How well do first-principles methods describe alpha-ZnP2?

C33. Experiment gives 115.7 GPa (single crystal, ultrasonic velocities). Calculations give 134 GPa with r²SCAN.

C44. Experiment gives 42.9 GPa (by ultrasound, on a single crystal) and 42.85 GPa (single crystal, ultrasonic velocities). Calculations give 49 GPa with r²SCAN.

Volume. Experiment gives 19.82 Å³/atom (diffraction) and 19.99 Å³/atom (diffraction). Calculations give 20.21 Å³/atom with PET-OMat-S (machine-learned potential), 19.29 Å³/atom with MACE-MPA-0+D3(BJ) (machine-learned potential), 18.93 Å³/atom with DFT-LDA, 19.68 Å³/atom with PET-MAD-S 1.6 (machine-learned potential), 19.65 Å³/atom with r²SCAN, 19.33 Å³/atom with GGA-PBEsol, 19.44 Å³/atom with r2SCAN+rVV10 and 19.99 Å³/atom with HSE.

Debye temperature. Measurements give 465 K (α). Calculations give 446 K with r²SCAN.

C12. In the lab it is 30.76 GPa (single crystal, ultrasonic velocities) and 30.8 GPa (by ultrasound, on a single crystal). Calculations give 56.1 GPa with r²SCAN.

Lattice thermal conductivity at 300 K. In the lab it is 14 W/(m K) (thermal conductivity, single crystal, 300 K). Calculations give 20 W/(m K) with r²SCAN and 19.63 W/(m K) with Boltzmann equation in r2SCAN.